DFT results

At the LDA level, C2H4N2S2 in P21/c shows a mean electron mass of 1.19 m_e.
At the r2SCAN+D3(BJ) level, C14H8Fe2N6O4S4 in P-1 (pressurized to 6 GPa) shows a largest spin moment on one atom of 1.872 μB.
At the HISS level, C4H5NO4S in P-1 ((100)-plane biaxial strain: +2%) shows a calculated smallest direct gap of 5.471 eV.
According to r²SCAN, TiAu4Zn3 in I41/amd has a density of states within about 0.4 eV of the Fermi level of 0.511 states/eV per atom.
At the WC level, CoAu2Pd in P4/mmm shows a density of states within about 0.2 eV of the Fermi level of 1.057 states/eV per atom, a mean Fermi velocity of 2.854 10⁵ m/s, a spin polarisation near the Fermi level of -65.94 %, a largest spin moment on one atom of 1.802 μB, a magnetocrystalline anisotropy (positive for an easy axis) of -0.094 meV/atom and a magnetocrystalline anisotropy per volume (positive for an easy axis) of -1.021 MJ/m³.
At the PET-OMat-S (machine-learned potential) level, Ni5CuIn9 in P31m shows a volume of 18.4 Å³/atom.
According to PET-MAD-S 1.6 (machine-learned potential), rhombohedral BaBiO3 in R-3 (+1.2% shear strain between [0001] and [11-20]) has an energy relative to the unstrained cell of 0.175 meV/atom and a shear stress of 0.355 GPa.
At the HSE06+D3 level, C4H5Cl3O3 in P-1 (pressurized to 6 GPa) shows a calculated band gap of 5.96 eV.
At the N12 level, C2H8AtN in C2/m shows a mean electron mass of 0.68 m_e.
At the PBEsol level, Sr2CoAuIn4 in Amm2 shows a density of states within about 0.2 eV of the Fermi level of 0.614 states/eV per atom.
At the BEEF-vdW level, MnCu2Zn in P4/mmm shows a net moment of 0.00 μB/atom.
According to MACE-MPA-0 (machine-learned potential), copper germanium telluride in Cc has an energy of formation of -0.12 eV/atom. In the lab, Cu2GeTe3 (phase not stated) shows a formation enthalpy of -92 kJ/mol (298 K, EMF).
At the PBEsol level, TlSeO2F in P21/m (on the lattice of KSeO2F) shows a calculated smallest direct gap of 2.270 eV.
At the PBEsol level, SrAgAl in P-62m shows a lowest optical phonon at the zone centre (negative if imaginary) of 49.65 cm⁻¹.
According to GW (G0W0@PBEsol), krypton in Im-3m has a calculated band gap of 11.50 eV. In experiments on Kr (Fm-3m), the band gap is 11.59 eV.
According to HSEsol, CeZnIn in P63/mmc ((11-20) plane strained biaxially by +2.25%, remaining dimensions unchanged) (remark: doubtful: the cells may be in different spin or electronic states, so their differences needn't come from the stated change) has a density of states within about 0.2 eV of the Fermi level of 0.452 states/eV per atom, a spin polarisation near the Fermi level of -2.47 % and a largest spin moment on one atom of 1.181 μB.
At the r²SCAN level, RhSn2 in I4/mcm ((110) plane strained biaxially by +2%, remaining dimensions unchanged) shows a density of states within about 0.2 eV of the Fermi level of 0.403 states/eV per atom and a mean in-plane stress, positive in tension of 4.936 GPa.
According to HSE12+SOC, xenon in Fm-3m has a calculated smallest direct gap of 7.272 eV and a median energy of the optical transitions of 11.12 eV. Measurements on Xe (solid, Fm-3m) find a band gap of 9.28 eV (exciton absorption spectrum).
According to PET-OMat-S (machine-learned potential), Hf4CuAu3Ge8 in I-42m has an energy of formation of -0.35 eV/atom.
According to PBEsol, Zr4Ni4LiAg in P4/mnc has an energy of formation of -0.34 eV/atom.
At the r2SCAN+D3(BJ) level, Ti6PdSn in P3 shows a volume of 16.6 Å³/atom.
At the rev-vdW-DF2 level, PtZr2S3Se3 in R3 shows a median energy of the optical transitions of 2.430 eV and a hole mass (harmonic mean over directions) of 0.425 m_e.
At the vdW-DF2 level, Sr2MgGeN in P21/m shows a volume of 26.3 Å³/atom.
According to r²SCAN, Rb2Si2Se5 in C2/c (-3.6% biaxial strain in the (001) plane, other dimensions held) has a mean distance to the nearest neighbour of 2.477 Å, a shortest distance from Si to its first shell of neighbours of 2.170 Å and a longest distance from Si to its first shell of neighbours of 2.317 Å.